DFT (PBEsol) gives MoTi2N3 (space group I4/mmm, tetragonal) (at the lattice parameters of ZrTi2N3) (remark: doubtful) an ab-plane unscreened plasma frequency of 7.253 eV.
DFT (PBEsol) predicts that WMoCGe (space group P3m1, trigonal) has a C13 of 188.6 GPa, a C33 of 520.8 GPa, a C44 of 214.1 GPa, an intraband plasma frequency ωp (isotropic average) of 4.104 eV, an ab-plane unscreened plasma frequency of 3.538 eV and a Drude plasma energy ħω_p along the c axis of 5.049 eV.
r2SCAN meta-GGA predicts that lanthanum sulfochloride (space group P4/nmm, tetragonal) has an average volume per atom of 27.5 A^3/atom. As measured, LaSCl (Pbcm) has a volume of 28.01 Å³/atom (diffraction).
r2SCAN+D3(BJ) gives indium monoantimonide-I (under 2 GPa pressure) an average volume per atom of 33.2 A^3/atom. Measurements on InSb (F-43m) at ambient pressure find a volume of 34.12 Å³/atom (diffraction).
r2SCAN meta-GGA predicts that HfW3Al2C2 (space group P3m1) (remark: without LO-TO splitting) has a maximum zone-center phonon frequency (no LO-TO splitting) of 678 cm⁻¹.
DFT (PBEsol) gives 1T-palladium ditelluride a density of electronic states g(E) within roughly 0.2 eV on either side of the Fermi level of 0.463 states/eV per atom, an average vF of 7.087 10⁵ m/s, an intraband plasma frequency ωp (isotropic average) of 5.794 eV, an ab-plane unscreened plasma frequency of 5.989 eV, a Drude plasma energy ħω_p along the c axis of 5.384 eV and a direction-averaged ρλ of 12.36 10⁻¹⁶ Ω m². In experiments on it, the plasma energy is 4.5 eV (roughly, in the basal plane, at a low temperature, from the optical conductivity's spectral weight, on a single crystal) and the plasma energy is 4.5 eV (in the basal plane, 10 K, infrared reflectivity).
PET-MAD-S 1.6 (machine-learned potential) gives RuCu2Al (space group P-3m1, trigonal) a lowest Γ-point phonon frequency excluding acoustic modes (imaginary reported as negative) of 94.21 cm⁻¹.
DFT (PBE) gives AlB2-type tantalum diboride (space group P6/mmm, hexagonal) a density of electronic states g(E) within roughly 0.2 eV on either side of the Fermi level of 0.324 states/eV per atom, an average vF of 8.857 10⁵ m/s, an intraband plasma frequency ωp (isotropic average) of 9.229 eV, an ab-plane unscreened plasma frequency of 9.112 eV, a Drude plasma energy ħω_p along the c axis of 9.459 eV and a direction-averaged ρλ of 5.696 10⁻¹⁶ Ω m².
DFT (PBEsol) gives BAlN2 (space group R-3m, rhombohedral) a theoretical density of 4.023 g/cc, an average distance from each atom to its closest neighbor of 1.861 Å, a unit-cell edge length a of 2.677 Å, a lattice parameter c of 13.13 Å and an avg. NN distance at the B site (6 neighbors) of 1.827 Å.
DFT (PBEsol) predicts that rock-salt ScP (space group Fm-3m) has a unit-cell edge length a of 5.248 Å, a theoretical density of 3.490 g/cc, an average distance from each atom to its closest neighbor of 2.624 Å and an average distance d_avg from P to the 6 nearest atoms of 2.624 Å. As measured, it has a = 5.309 Å (NaCl type, 298 K) and a density of 3.28 g/cm³ (X-ray).
PET-OMAD-S (machine-learned potential) gives ordered AlP0.5Sb0.5 (space group R3m, rhombohedral) a bulk modulus of 64 GPa.
rSCAN predicts that CsCl-type ScZn has a calculated band gap of 0.00 eV.